Calculated properties

Within BEEF-vdW, a 2D sheet of HfSn2S4Se2 (space group C2/m) (2 layers thick) is found to have an ionization potential (IP) of 6.4 eV. Within MACE-MPA-0+D3(BJ) (machine-learned potential), a neutral missing mercury atom (next to 3 S and 1 Se) in Hg3S2Se (space group Cm) (36-atom supercell, referenced to the pure elements) is found to have a formation energy of 1.3 eV. Within PBEsol, CdZn3O4(100) (space group I-42m) (4.7 Å thick film) is found to have a calculated band gap of 0.3 eV. As measured, CdZn3O4 (alloy, P63mc) has a band gap of 2.46 eV (film, near-band-edge luminescence). Within SCAN, a neutral Sc vacancy (next to 1 P and 4 S) in Sc8P3S4 (space group C2/m) (30-atom cell) is found to have a N(E) within ~0.4 eV of EF of 0.380 states/eV per atom.